First-principles data

Ga2B2NAs3 (No. 8)
functional: r2SCAN-L
density of states within about 0.2 eV of the Fermi energy: 0.085 states/eV per atom

GaAl2N2Sb (I-4m2)
functional: revTPSS
density of states within about 0.2 eV of the Fermi energy: 0.460 states/eV per atom

Ti3N (titanium nitride) (No. 182)
functional: GGA-PBEsol
remark: doubtful: the average over energy may be far from the value at the Fermi level itself, and can even change the other way
density of states within about 0.2 eV of the Fermi energy: 0.580 states/eV per atom

Ta4ON (I-4m2), on the lattice of Ta4CN
functional: AM05
density of states within about 0.2 eV of the Fermi energy: 0.447 states/eV per atom

Ti2ZnIn (P4/mmm)
functional: HSEsol
density of states within about 0.2 eV of the Fermi energy: 0.638 states/eV per atom
mean magnitude of the group velocity on the Fermi surface: 4.165 10⁵ m/s
GH: 62.65 GPa
polycrystalline Young's modulus (Hill): 160.0 GPa
single-crystal elastic constant C11: 175.5 GPa
single-crystal elastic constant C12: 80.19 GPa

ZrSi2 (P6422), on the lattice of TaSi2
functional: LDA (VWN)
density of states within about 0.2 eV of the Fermi energy: 0.444 states/eV per atom

Rh-Pt-Zn compound RhPt2Zn (No. 65)
functional: rev-vdW-DF2
density of states within about 0.2 eV of the Fermi energy: 0.797 states/eV per atom
mean magnitude of the group velocity on the Fermi surface: 4.982 10⁵ m/s
GH: 97.36 GPa
polycrystalline Young's modulus (Hill): 255.7 GPa
Poisson's ratio from the Hill-averaged bulk and shear moduli: 0.313
longitudinal acoustic velocity (polycrystalline average): 4.748 km s⁻¹

Mg4PdTl (I422)
functional: r2SCAN+rVV10
density of states within about 0.2 eV of the Fermi energy: 0.340 states/eV per atom

Lu-Ag-Sn compound Lu2AgSn (No. 225), with the lattice vectors of Y2AgSn
functional: r²SCAN
density of states within about 0.2 eV of the Fermi energy: 0.867 states/eV per atom
mean magnitude of the group velocity on the Fermi surface: 3.866 10⁵ m/s
ħω_p (directional average): 4.156 eV
direction-averaged ρλ: 13.48 10⁻¹⁶ Ω m²

Mo-Mn-Al compound MoMnAl (No. 107)
functional: HISS
density of states within about 0.2 eV of the Fermi energy: 0.284 states/eV per atom
mean magnitude of the group velocity on the Fermi surface: 4.092 10⁵ m/s
GH: 136.8 GPa
polycrystalline Young's modulus (Hill): 337.9 GPa
single-crystal elastic constant C11: 400.5 GPa
single-crystal elastic constant C12: 106.2 GPa

TaMo2C (tantalum molybdenum carbide) (No. 194)
functional: GGA-PBEsol
density of states within about 0.2 eV of the Fermi energy: 0.743 states/eV per atom
single-crystal elastic constant C11: 376.6 GPa
single-crystal elastic constant C12: 225.6 GPa
single-crystal elastic constant C13: 163.8 GPa
single-crystal elastic constant C33: 440.7 GPa
single-crystal elastic constant C44: -7.66 GPa

Ru-Co-Al compound RuCoAl (No. 63), (001) biaxial strain, ε = -0.8%
functional: optB88-vdW
density of states within about 0.2 eV of the Fermi energy: 1.044 states/eV per atom
spin polarization ratio near the Fermi energy: -28.05 %
largest atomic spin magnetic moment: 1.492 μ_B

MnGaSi (I4/mmm), -1% biaxial strain in the (001) plane
functional: GGA-PBEsol
density of states within about 0.2 eV of the Fermi energy: 0.689 states/eV per atom
elastic strain energy: 2.509 meV atom⁻¹
average in-plane stress (tensile positive): -3.092 GPa

Nb4C3 (niobium carbide) (No. 139)
functional: GGA-PBEsol
density of states within about 0.2 eV of the Fermi energy: 0.411 states/eV per atom

Mg-Ta-Co compound MgTaCo2 (No. 123)
functional: r²SCAN
density of states within about 0.2 eV of the Fermi energy: 0.461 states/eV per atom
mean magnitude of the group velocity on the Fermi surface: 4.017 10⁵ m/s
spin polarization ratio near the Fermi energy: 38.67 %
largest atomic spin magnetic moment: 1.005 μ_B

HfFeNiSi2 (hafnium iron nickel silicide) (No. 119), uniaxially strained by -1.6% along [001]
functional: GGA-PBEsol
density of states within about 0.2 eV of the Fermi energy: 0.603 states/eV per atom
elastic strain energy: 2.804 meV atom⁻¹
σ (uniaxial, tension positive): -3.865 GPa

L10 NiFe, shear strain of +3.6% between the [001] and [100] directions
functional: TPSS
density of states within about 0.2 eV of the Fermi energy: 0.606 states/eV per atom
mean magnitude of the group velocity on the Fermi surface: 4.750 10⁵ m/s
spin polarization ratio near the Fermi energy: -43.70 %
largest atomic spin magnetic moment: 2.634 μ_B
elastic strain energy: 6.325 meV atom⁻¹
tangential stress: 5.064 GPa
measured: unstrained NiFe (alloy, Fm-3m): ordered moment 2.6 μB (for Fe, neutron diffuse scattering)

BaLa2Se3 (barium lanthanum selenide) (No. 164)
functional: GGA-PBEsol
density of states within about 0.2 eV of the Fermi energy: 0.465 states/eV per atom
GH: 31.64 GPa
polycrystalline Young's modulus (Hill): 81.22 GPa
single-crystal elastic constant C11: 101.8 GPa
single-crystal elastic constant C12: 33.53 GPa
single-crystal elastic constant C13: 50.35 GPa

Cu2ZrP2 (copper zirconium phosphide) (No. 164), +4.5% axial strain along [0001] at fixed cross-section
functional: MS-PBEl
density of states within about 0.2 eV of the Fermi energy: 0.154 states/eV per atom
elastic strain energy: 17.94 meV atom⁻¹
σ (uniaxial, tension positive): 9.407 GPa

Au-Zn compound AuZn (No. 62)
functional: LDA
density of states within about 0.2 eV of the Fermi energy: 0.286 states/eV per atom

ε-TiO, (10-10) biaxial strain, ε = -0.8%
functional: GGA-PBEsol
density of states within about 0.2 eV of the Fermi energy: 0.145 states/eV per atom
elastic strain energy: 1.925 meV atom⁻¹
average in-plane stress (tensile positive): -3.854 GPa

TiTaPtAl5 (Pmm2)
functional: WC
density of states within about 0.2 eV of the Fermi energy: 0.497 states/eV per atom

HfNi2Si2 (hafnium nickel silicide) (No. 139)
functional: HISS+SOC
density of states within about 0.2 eV of the Fermi energy: 0.301 states/eV per atom

La2NiO2 (I4/mmm)
functional: r²SCAN
remark: doubtful: the cell's symmetry or starting geometry may have kept it from a lower structure
density of states within about 0.2 eV of the Fermi energy: 0.334 states/eV per atom
spin polarization ratio near the Fermi energy: -4.79 %
largest atomic spin magnetic moment: 0.892 μ_B

ZrCuAl (P63/mmc), on the lattice of TiCuAl
functional: TPSS
density of states within about 0.2 eV of the Fermi energy: 0.723 states/eV per atom

Sn3Pb2Si3 (P3m1), on the lattice of Sn3Ge2Si3
functional: SCAN+rVV10
density of states within about 0.2 eV of the Fermi energy: 0.117 states/eV per atom

PdNiGe (palladium nickel germanide) (No. 129)
functional: BEEF-vdW
density of states within about 0.2 eV of the Fermi energy: 0.193 states/eV per atom

GeP (No. 160), with the lattice vectors of SiP
functional: r2SCAN+D3(BJ)
density of states within about 0.2 eV of the Fermi energy: 0.020 states/eV per atom

Nb-Zn-In compound Nb3Zn2In (No. 123), with the lattice vectors of Hf3Zn2In
functional: r2SCAN-L
density of states within about 0.2 eV of the Fermi energy: 0.564 states/eV per atom

Ga2Al2PSb3 (No. 160)
functional: GGA-PBEsol
density of states within about 0.2 eV of the Fermi energy: 0.045 states/eV per atom

Rh3Mg2In (P4/mmm)
functional: LDA
density of states within about 0.2 eV of the Fermi energy: 0.457 states/eV per atom

Y3Si (Pm-3m)
functional: OFR2
density of states within about 0.2 eV of the Fermi energy: 1.259 states/eV per atom
mean magnitude of the group velocity on the Fermi surface: 3.270 10⁵ m/s